Calculated properties

compound, space group, functional, remark, calculated min. direct gap [eV], measured
O4 Si1 Sn1, "P2_1, No. 4", HSE06@PBE, -, 4.372, -
Ba1 O6 Pb1 Zr2, "P4/mmm, No. 123", WC, -, 3.410, -
Bi2 S1 Te2, "Cm, No. 8", rev-vdW-DF2, doubtful: the gap is so narrow that the bands may be crossed or inverted, 0.307, "Bi2 S1 Te2 (R-3m): band gap 0.22 eV (polycrystal, from the Seebeck coefficient against temperature)"
Br2 Cl6 Ta1 Y1, "P1, No. 1", HSE06@PBE, -, 3.093, -